Calculated properties

## Fe1 Na1 Nb2 O6 (space group P4/mmm), at p = 10 GPa
PBEsol results
density of states within about 0.2 eV of the Fermi level: 0.647 states/eV per atom
spin polarisation near the Fermi level: -76.86 %
largest spin moment on one atom: 3.405 μB

## N4 Nb1 O4 Ta3 (space group Cm), -3% (100) biaxial strain
SevenNet-l3i5 (machine-learned potential) results
energy relative to the unstrained cell: 22.46 meV/atom
mean in-plane stress, positive in tension: -8.613 GPa

## MgSc6HfO12 (space group C2)
HSEsol results
calculated band gap: 5.3 eV

## O4 Si1 Te1 (space group Cmmm), at p = 20 GPa
PBE results
lattice constant a: 6.586 Å
lattice constant b: 6.513 Å
lattice constant c: 2.879 Å
density: 5.908 g/cm³
mean distance to the nearest neighbour: 1.830 Å
shortest distance from O to its first shell of neighbours: 1.732 Å

## cesium silver antimony bromide (space group P4/mmm), ordered P4/mmm structure with 67% unlike-atom pairs
PET-MAD-S 1.6 (machine-learned potential) results
volume: 36 Å³/atom

## rhodium (space group Fd-3m)
LDA results
remark: doubtful
volume: 14 Å³/atom
experimental value: Rh (Fm-3m): volume 13.75 Å³/atom (diffraction)

## Bi5 Sb1 Se4 Te5 (space group Cm), +1.2% (001) biaxial strain
PBE+D3(BJ) results
longest distance from Sb to its first shell of neighbours: 3.180 Å
strain normal to the (001) plane: -1.353 %

## L12 AuCu3 (space group Pm-3m), +2% uniaxial strain along [001]
AM05 results
remark: without LO-TO splitting
top optical phonon: 252 cm-1